1. antimony triselenide (Pnma, #62): r²SCAN0 (remark: doubtful: the k-points may have missed a band edge, or a crossing of bands) calculated bandgap energy 1.98 eV [experiment: band gap 1.2 eV (300 K)]
2. α-trititanium pentoxide, (001) surface, d$_{slab}$ = 14.6 Å: LDA avg. NN distance r$_{NN}$ 1.884 angstrom, film thickness (nucleus to nucleus) 13.37 angstrom, smallest interatomic separation 1.759 angstrom
3. β-lithium antimonide, neutral V$_\text{Sb}$, calculated in a cell of 32 atoms: PBE average outward breathing displacement of the defect's nearest neighbours -0.073 angstrom, maximum displacement of a host atom from its unrelaxed position 0.173 angstrom
4. zinc diarsenide (I4$_1$22, #98): PBEsol calculated bandgap energy 0.31 eV [experiment: ZnAs2 (P21/c): band gap 0.9 eV (298 K)]
5. NiFe (Pmma, #51), (001) surface, d$_{slab}$ = 8.6 Å: PBEsol γ$_{surf}$ 2.43 J/m^2
6. GeSiP$_2$ (Cm, #8), sheet, 3L: PBEsol+D3 calculated minimum vertical band gap 0.485 eV
7. Au$_2$AgSn (Cmcm, #63), (110) surface, d$_{slab}$ = 10.2 Å: optB86b-vdW (remark: doubtful: it includes the strain energy of another functional's geometry) γ$_{surf}$ 0.89 J/m^2
8. Ti$_2$VCN$_2$ (P$\bar{3}$m1, #164), (10$\bar{1}$0) surface, d$_{slab}$ = 10.4 Å: LDA (remark: doubtful) density of states within about 0.2 eV of the Fermi energy 0.502 states/eV per atom
9. HfTiO4 (Pmma), (100) surface, 3.9 Å film: r²SCAN avg. NN distance r$_{NN}$ 1.903 angstrom, film thickness (nucleus to nucleus) 2.406 angstrom, smallest interatomic separation 1.783 angstrom
10. InAlO3 (P63/mmc), (10-10) surface, 5.6 Å film: LDA conduction band minimum below the vacuum level 4.94 eV
11. NbCoSn (F$\bar{4}$3m, #216), (110) surface, d$_{slab}$ = 4.2 Å: PBEsol vacuum work function 4.42 eV
12. B1 scandium nitride: r²SCAN K$_0$ 213 GPa [experiment: bulk modulus 221 GPa (powder, synchrotron XRD in a diamond anvil cell to 53.9 GPa)]
13. 1T-PtSe2 (P-3m1), neutral H interstitial, 27-atom cell: optB88-vdW density of states within about 0.4 eV of the Fermi energy 0.264 states/eV per atom
14. CoNi$_2$Si$_6$ (Immm, #71), Sb$_\text{Si}$ (next to 2 Co and 2 Ni), substitution level 1/24: PBEsol density of states within about 0.4 eV of the Fermi energy 0.203 states/eV per atom
15. lanthanum aluminum germanide (I4$_1$md, #109): revPBE (remark: doubtful) density of states within about 0.2 eV of the Fermi energy 0.226 states/eV per atom
16. NiAs-type titanium arsenide: PBEsol density of states within about 0.4 eV of the Fermi energy 0.739 states/eV per atom
17. cesium monosilicide (I4$_1$/acd, #142), K$_\text{Cs}$ (12-fold site), substitution level 1/16: PBEsol calculated widest gap in the density of states around E$_F$ 1.099 eV, calculated E$_{gap}$ (HOMO-LUMO) 1.099 eV
18. lanthanum dicarbide, (110) film, ~14 Å thick, outermost La replaced by Y: r²SCAN vacuum work function 2.72 eV
19. Pd$_2$Ni$_3$ (Immm, #71), (001) surface, d$_{slab}$ = 6.6 Å: PET-OMat-S (machine-learned potential) γ$_{surf}$ 1.59 J/m^2
20. Ti$_2$FeCo (P4/mmm, #123): r²SCAN (remark: doubtful) density of states within about 0.4 eV of the Fermi energy 0.517 states/eV per atom, spin polarization near the Fermi level 41.11 %, maximum local spin moment 1.457 μ_B
21. wurtzite gallium nitride (P6$_3$mc, #186), (10$\bar{1}$0) surface, d$_{slab}$ = 5.5 Å: PBE IP 5.87 eV [experiment: GaN (P63mc): ionisation energy 7.5 eV (p-type; sum of electron affinity and band gap)]
22. diamond-cubic germanium, (001) surface, H-terminated 8.5 Å slab: PBE conduction band minimum below the vacuum level 3.80 eV
23. TiNbInC (P$\bar{6}$m2, #187), N$_\text{C}$, substitution level 1/8: MACE-MPA-0 (machine-learned potential) substitution energy -1.07 eV
24. MoW$_3$Te$_8$ (Pm, #6): PBE+D3(BJ) heat of formation -0.12 eV atom⁻¹
25. vacancy-ordered double perovskite cesium hexabromostannate (Fm$\bar{3}$m, #225), neutral V$_\text{Cs}$, 36-atom supercell, referenced to the pure elements: PET-OMat-S (machine-learned potential) energy of formation 4.47 eV
26. SnSi$_5$ (I$\bar{4}$m2, #119), Bi$_\text{Sn}$, substitution level 1/5: AM05 (remark: doubtful: it includes the strain energy of another functional's geometry) substitution energy 1.00 eV
27. TaAs (I41md), (110) surface, 7.3 Å film: PBEsol avg. NN distance r$_{NN}$ 2.532 angstrom, film thickness (nucleus to nucleus) 6.482 angstrom, smallest interatomic separation 2.462 angstrom
28. TiClF (P6$_3$/mmc, #194): PBEsol density of states within about 0.2 eV of the Fermi energy 0.630 states/eV per atom, spin polarization near the Fermi level 60.78 %, maximum local spin moment 0.647 μ_B
29. Al$_2$NP (R3m, #160), (11$\bar{2}$0) surface, d$_{slab}$ = 5.2 Å: PBE IP 5.21 eV
30. Mg$_5$ZnO$_6$ (Cmmm, #65), (010) surface, d$_{slab}$ = 19.0 Å: PBE+D3(BJ) IP 4.11 eV
31. lead(II) oxide (P4/nmm, #129), sheet, 3L: LDA IP 4.55 eV
32. hexagonal close-packed nickel, (0001) surface, d$_{slab}$ = 6.0 Å: PBE density of states within about 0.2 eV of the Fermi energy 1.999 states/eV per atom, spin polarization near the Fermi level -83.42 %, maximum local spin moment 0.732 μ_B